Simulation summary

Compound & Space group & System & Theory & Volume [Å³ per atom] & measured \\
\hline
AlB₂P₃ & P6̄m2, No. 187 & - & r2SCAN+D4 & 16.2 & - \\
TiPdZn2 & P4/mmm & +1.6% biaxial strain in the (100) plane & PBEsol & 14.5 & - \\
RuNbN₂ & P4/mmm, No. 123 & at 12 GPa & PBE & 10.0 & - \\
chalcopyrite CuAlS₂ & - & ε_[100] = +3%, uniaxial & MACE-MPA-0 (machine-learned potential) & 19.0 & unstrained CuAlS2 (I-42d): volume = 18.57 Å³/atom (diffraction) \\
Al₄HfZrC₅ & R3m, No. 160 & under biaxial strain of -1.2% in the (0001) plane & PBEsol & 11.6 & - \\
YGaN₂ & P3m1, No. 156 & - & r2SCAN & 14.9 & - \\
Ge₅Si & Imm2, No. 44 & - & optB88-vdW & 23.6 & - \\
CuAu-ordered Ga2SbAs & P-4m2 & at 4 GPa & AM05 & 24.7 & - \\
SrCaHf2O6 & P4/mmm & - & SevenNet-l3i5 (machine-learned potential) & 14.0 & - \\
Cd₄SeTe₃ & R3̄m, No. 166 & - & PBEsol & 26.0 & - \\
rutile-type ZrO₂ & P4₂/mnm, No. 136 & - & PET-MAD-S 1.6 (machine-learned potential) & 12.9 & ZrO2 (P21/c): volume = 11.70 Å³/atom (diffraction) \\
SiSn & I4̄m2, No. 119 & - & PBE & 22.4 & - \\